First-principles data

Within TPSS, a neutral H vacancy (site 2 of 4) in AlH3 (Pnnm) (48-atom cell) is found to have a theoretical maximum gap around the Fermi energy of 2.000 eV and a theoretical occupied-unoccupied gap of 1.090 eV. In experiments on undoped AlH3 (R-3c), the optical gap is 3.72 eV (powder, UV-vis diffuse reflectance absorption edge).

Within HSE06 hybrid DFT, Na_Mg (site 2 of 2) in Mg₃CdF₈ (#63) (substitution level 1/6) is found to have a theoretical maximum gap around the Fermi energy of 6.803 eV, a theoretical occupied-unoccupied gap of 0.119 eV, a M_tot per cell of 1 μB and a largest local spin magnetic moment μ_spin of 0.179 μB.

Within DFT (PBEsol), Hf₉Si₉C₁₇P (#160) is found to have a theoretical maximum gap around the Fermi energy of 0.999 eV and a theoretical occupied-unoccupied gap of 0.000 eV.

Within DFT-LDA, GeSiO₄ (#65) is found to have a theoretical maximum gap around the Fermi energy of 3.416 eV and a theoretical occupied-unoccupied gap of 3.416 eV.

Neutral Va_Br in rocksalt rubidium bromide (#225) (32 atoms/cell) was studied in r2SCANh, where its theoretical maximum gap around the Fermi energy equals 4.117 eV, its theoretical occupied-unoccupied gap equals 0.808 eV and its largest local spin magnetic moment μ_spin equals 0.009 μB. When undoped RbBr (NaCl structure, Fm-3m) is measured, the band gap is 7.2 eV.

A neutral O vacancy in BiGaO3 (R3c) (30-atom cell) was studied in HSEsol, where its theoretical maximum gap around the Fermi energy equals 2.451 eV and its theoretical occupied-unoccupied gap equals 2.451 eV.

Neutral Va_Zn (4-fold site) in Zn₂Sn₃O₈ (#186) (26 atoms/cell) was studied in PW91, where its theoretical maximum gap around the Fermi energy equals 1.574 eV and its theoretical occupied-unoccupied gap equals 0.072 eV.

A vanadium-on-Si substitution in willemite-II silicon nitride (substitution level 1/12) was studied in AM05, where its theoretical maximum gap around the Fermi energy equals 1.492 eV and its theoretical occupied-unoccupied gap equals 0.082 eV. Experimentally, undoped Si3N4 (amorphous) has a band gap of 5.0 eV (298 K).

Neutral Si_Ge (6-fold site) in SnGe₄SiN₈ (#12) (28 atoms/cell) was studied in AM05, where its theoretical maximum gap around the Fermi energy equals 1.261 eV and its theoretical occupied-unoccupied gap equals 1.261 eV.

GeSi₅N₈ (#6) was studied in rVV10, where its theoretical maximum gap around the Fermi energy equals 3.832 eV and its theoretical occupied-unoccupied gap equals 3.832 eV.

InGaAl₂N₄ (#111) was studied in r2SCAN+rVV10, where its theoretical maximum gap around the Fermi energy equals 2.334 eV and its theoretical occupied-unoccupied gap equals 2.334 eV.

silver sulfide bromide (#146) was studied in DFT (PBEsol), where its theoretical maximum gap around the Fermi energy equals 0.596 eV and its theoretical occupied-unoccupied gap equals 0.596 eV. When Ag3SBr (cubic anti-perovskite, Pm-3m) is measured, the band gap is 0.97 eV (film, photothermal deflection spectroscopy).

ScGa₃O₆ (#8) was studied in HSE06 hybrid DFT, where its theoretical maximum gap around the Fermi energy equals 4.230 eV and its theoretical occupied-unoccupied gap equals 4.230 eV.

Within PBE+D3(BJ), Sn_As in K₂AgAs (#63) (25% Sn doping) is found to have a theoretical maximum gap around the Fermi energy of 0.633 eV and a theoretical occupied-unoccupied gap of 0.052 eV.

Within HSE03, neutral Al_P in zincblende aluminum phosphide (32 atoms/cell) is found to have a theoretical maximum gap around the Fermi energy of 0.435 eV, a theoretical occupied-unoccupied gap of 0.000 eV and a largest local spin magnetic moment μ_spin of 0.186 μB. In the lab, undoped AlP (F-43m) shows a band gap of 2.45 eV (300 K, indirect absorption edge).

NaLiI₆O₁₆ (#81) was studied in HSE06 hybrid DFT, where its theoretical maximum gap around the Fermi energy equals 4.308 eV and its theoretical occupied-unoccupied gap equals 4.308 eV.